Simulation summary

Within SevenNet-0 (machine-learned potential), a nanosheet of Al₃BN₄ (remark: doubtful: the cell and its end members may not have kept one structure) is found to have an E_mix (reference: BN and AlN sheets of the same type) of 179.0 meV per atom. The (010) surface of TiNbSi2 (Immm) (4.5 Å film) was studied in vdW-DF2, where its electronic density of states near the Fermi level (within about 0.2 eV) equals 0.582 states/eV per atom. Within r²SCAN, an aluminum atom occupying a lead lattice site (AlPb) (next to 2 S and 4 Se) in Pb₂SSe (C2/m, no. 12) (6.25% Al) is found to have a cell parameter a of 14.21 angstrom, a b lattice parameter of 4.262 angstrom, a lattice parameter c of 7.398 angstrom, a doped-site bond distance d_avg, averaged over the 6 nearest neighbours of 2.594 angstrom and a relative variation of the volume per atom of -1.575 %. A neutral zinc vacancy (VZn) (site 6 of 7) in magnesium zinc oxide MgZn₇O₈ (P3m1, no. 156) (48-atom cell) was studied in PBE, where its mean radial shift ⟨Δr⟩ of the defect's first neighbours (negative if inward) equals 0.275 angstrom and its maximum host-atom displacement equals 0.354 angstrom. Within r²SCAN, AlInGa2SbAs3 (Pm) is found to have a mean atomic volume of 25.6 Å³ per atom. The (010) surface plane of magnesium cadmium zinc sulfide MgCd₂ZnS₄ (Cm, no. 8) (8.0 Å film) was studied in PBEsol+D3, where its calculated energy band gap equals 2.54 eV. Within r²SCAN, the (110) surface plane of zinc blende GaP (F4̄3m, no. 216) (7.7 Å film) is found to have an electron affinity of 4.15 eV. Experiment gives it an electron affinity of 3.74 eV ((110) face, photoemission ionisation energy less the band gap). In₂PSb (P3m1, no. 156) was studied in RPBE, where its electronic density of states near the Fermi level (within about 0.2 eV) equals 0.045 states/eV per atom. Within PBEsol, the neutral indium self-interstitial (Inᵢ) in zinc blende InAs (32-atom cell, In-rich) is found to have an energy of formation of 2.46 eV. Within PBE+D3(BJ), Ga₂TeSe (Cm, no. 8) is found to have a cell parameter a of 16.97 angstrom, a b lattice parameter of 3.950 angstrom, a lattice parameter c of 10.03 angstrom, a ρ of 5.277 g cm⁻³, a mean nearest-neighbour distance of 2.510 angstrom and a conventional unit cell angle β of 103.6 °. Within PBE, the (100) surface plane of lanthanum manganese silicide LaMnSi (P4/nmm, no. 129) (8.0 Å film) is found to have a calculated energy band gap of 0.00 eV. Sb substituting for Te in PbCdTe2 (R-3m) (1 in 14) was studied in PET-OMat-S (machine-learned potential), where its substitution energy E_sub equals 1.12 eV.